LuTiO3Cl in C2/m, monoclinic / HSE06 / theoretical minimum direct band gap 4.83 eV
indium(I) tetrafluoroborate in F-43m, cubic / HSE06 / theoretical minimum direct band gap 5.54 eV
GeSi2O6 in P31, trigonal / HSE06 / theoretical minimum direct band gap 6.58 eV
LuSF in R-3m, rhombohedral / HSE06 / theoretical minimum direct band gap 4.31 eV
Nb2TeSeCl2 in P3m1 / r2SCAN+D4 / theoretical minimum direct band gap 1.27 eV
TlNbOF4 in Ama2 / HSE06 / theoretical minimum direct band gap 4.30 eV / theoretical energy gap including spin-orbit interaction 4.10 eV
SO2Cl2 in Fdd2 / HSE06 / theoretical minimum direct band gap 5.52 eV
thallium fluoride in P4/nmm, tetragonal / HSE06 / theoretical minimum direct band gap 3.85 eV
Cs2MgCdCl6 in P-3m1, trigonal / HSE06 / theoretical minimum direct band gap 5.66 eV
Na2PdS2 in Immm / HSE06 / theoretical minimum direct band gap 2.36 eV
SbAs3Te6 in P3m1, trigonal / HSE06 / theoretical minimum direct band gap 0.49 eV
KNa3Cl4 in Pm-3m, cubic / r2SCAN+rVV10 / theoretical minimum direct band gap 5.59 eV
NaTlBi2S4 in P2/m / HSE06 / theoretical minimum direct band gap 0.57 eV
Cs2SnBiAs in C2/m / HSE06 / theoretical minimum direct band gap 1.36 eV
MgMo3S4 in P1 / HSE06 / theoretical minimum direct band gap 2.08 eV
SnGeS2 in Pmc21, orthorhombic / HSE06 / theoretical minimum direct band gap 1.90 eV / density 4.55 g/cm3 / decomposition energy (negative if stable) 45 meV/atom
cubic lanthanum oxyfluoride in F-43m, cubic / HSE06 / theoretical minimum direct band gap 6.72 eV
FeSeS in Pmn21, orthorhombic / HSE06 / theoretical minimum direct band gap 2.30 eV
Fe2Ga2S5 in P-3m1, trigonal / HSE06 / theoretical minimum direct band gap 2.11 eV
K3AlF6 in P21/c, no spin / r2SCAN+rVV10 / theoretical minimum direct band gap 7.68 eV
thallium(I) iodate in R3m, rhombohedral / HSE06 / theoretical minimum direct band gap 3.67 eV
Y4C2SeI2 in P-3m1, trigonal / HSE06 / theoretical minimum direct band gap 1.19 eV
CaGeSe2 in Pm / HSE06 / theoretical minimum direct band gap 1.14 eV
ilmenite-type NiMnO3 in R-3 / HSE06 / theoretical minimum direct band gap 3.42 eV [experiment: NiMnO3 (rhombohedral, R-3): band gap = 2.2 eV (nanostructure, UV-visible absorption)]